DFT results

FeSi-type RuSi (P213) by HSE => theoretical E$_g$ 0.74 eV [measured: band gap = 0.26 eV (electrical transport)]
AgBi5Ta4O18 (Pmc21) by HSE => theoretical E$_g$ 2.90 eV